Calculated properties

Crystal	Symmetry	System	experimental value	Theory	Remark	Result
C₁₆H₄Cl₄N₄	P1̄, triclinic	at a pressure of 6 GPa	-	SG4	doubtful	directionally averaged hole effective mass (harmonic mean) 1.529 m_0
ScRh₂Ga₄	R3̄m, rhombohedral	-	-	PBEsol	-	average volume per atom 16 Å^3/atom
L21 Co₂MnGa	-	-	Debye temperature 360 K (L21 full Heusler, single crystal, calorimetric, specific heat)	r²SCAN	-	longitudinal sound speed in the polycrystalline material 6.025 km s⁻¹; v_t (polycrystal) 3.385 km s⁻¹; θ_D from the mean sound velocity 497.5 K
CoPd₅	Cmmm, orthorhombic	-	-	PET-OMat-S (machine-learned potential)	-	average volume per atom 15 Å^3/atom
Sc4MoIr3	I4/mmm	-	-	PET-OMat-S (machine-learned potential)	-	average volume per atom 17 Å^3/atom
SnSeO	P3₁, trigonal	(0001) plane strained biaxially by -0.5%	-	r²SCAN	-	calculated E_gap 1.5 eV
Rh₂Ni₇	Fmmm, orthorhombic	-	-	PBEsol	-	net magnetic moment μ 0.7 μB/atom
HfW₂Se₈	P3̄m1, trigonal	-	-	LDA	-	calculated E_gap 0.4 eV
CdHfO3	I4/mcm	-	-	WC	doubtful: it includes the strain energy of another functional's geometry	ΔE_f -2.5 eV atom⁻¹
Li₅Si	P6̄2m, hexagonal	-	-	r²SCAN	-	N(E) within ~0.2 eV of E_F 0.280 states/eV per atom
NbWGe₂Si₂	C2/m, monoclinic	at a pressure of 2.5 GPa	-	SevenNet-0 (machine-learned potential)	-	average volume per atom 15 Å^3/atom
SrNi2Ga5	Immm	-	-	r²SCAN	without LO-TO splitting	highest optical phonon frequency at Γ 317 1/cm
Li2SrGeSe4	I-42m	at 2 GPa	-	AM05	-	calculated E_gap 1.4 eV
Sc₈AsP₃Se₄	R3̄m, rhombohedral	-	-	LDA	-	N(E) within ~0.4 eV of E_F 0.409 states/eV per atom
C₆H₁₈Cl₂N₂Pd	C2/m, monoclinic	-	-	LDA	doubtful: it includes the strain energy of another functional's geometry	ΔE_f -0.4 eV atom⁻¹
NbAg₈	I4/mmm, tetragonal	-	-	PBEsol	-	lowest optical-branch frequency at the BZ center (negative for an imaginary mode) 78.36 1/cm
KAuCdS₂	P2/c, monoclinic	-	-	PET-MAD-S 1.6 (machine-learned potential)	-	incompressibility 24 GPa
Sc3C2	R-3m	at 15 GPa	-	r²SCAN	-	average volume per atom 15 Å^3/atom
BaCo3Cu2	P6/mmm	-	-	MACE-MPA-0 (machine-learned potential)	-	incompressibility 94 GPa
RhGa	P2₁3, cubic	(001) plane strained biaxially by -2%	-	optPBE-vdW	-	ΔE vs. the undeformed cell 10.07 meV per atom; average in-plane stress (tensile positive) -5.513 GPa
DyNiSb	P4₂/mmc, tetragonal	-	-	PBEsol	-	N(E) within ~0.4 eV of E_F 2.082 states/eV per atom; spin polarization near the Fermi level -71.68 %; maximum site-projected spin moment 4.650 Bohr magnetons; total energy with respect to the F4̄3m-ordered phase 402.2 meV per atom
wurtzite BP	P6₃mc, hexagonal	+2.25% shear deformation between [11̄00] and [112̄0]	unstrained BP (zincblende, F-43m): electron mass 0.67 m_e (300 K)	rSCAN	-	effective mass of electrons 0.31 m_0
Ag2SnGeSi2P6	P1	P1 order with 57% unlike pairs	-	LDA	doubtful: it includes the strain energy of another functional's geometry	ΔE_f 0.0 eV atom⁻¹
MoWSi2C4	P3m1	-	-	WC	doubtful: it includes the strain energy of another functional's geometry	ΔE_f 0.2 eV atom⁻¹
Fr₃NaBrCl₃	Amm2, orthorhombic	-	-	HSE06	-	D_calc 4.359 g/cm^3; average nearest-neighbor distance ⟨d_NN⟩ 3.245 Å; a-axis length 4.938 Å; b-axis length 13.94 Å; length of lattice vector c 9.721 Å; mean bond length between the Na site and its 6 nearest neighbours 3.206 Å
ZnNiO₂	Pmmm, orthorhombic	-	-	LDA+U	doubtful	directionally averaged hole effective mass (harmonic mean) 0.885 m_0
Y₄Ir₇Si₆	Im3̄m, cubic	-	-	PET-OMAD-S (machine-learned potential)	-	ΔE_f -1.1 eV atom⁻¹
Ti₄WC₂N₃	R3m, rhombohedral	-	-	PET-OMat-S (machine-learned potential)	-	incompressibility 265 GPa
NaSrRhF₆	P312, trigonal	(0001) plane strained biaxially by +0.8%	-	DD-RSH-CAM	doubtful: the step to a band edge, which was taken from another method's bands, may not hold here	calculated E_gap 9.4 eV
CaSnO₂	Pmmn, orthorhombic	-	-	rev-vdW-DF2	-	median photon energy of the optical transitions 1.814 eV
SnHfS₂Se₂	-	two-dimensional structure	-	PET-OMat-S (machine-learned potential)	without LO-TO splitting	highest optical phonon frequency at Γ 306 1/cm
Ag₂HgSnSTe₃	Cm, monoclinic	(010) plane strained biaxially by +1.6%	-	HSE06	-	calculated E_g^dir 0.510 eV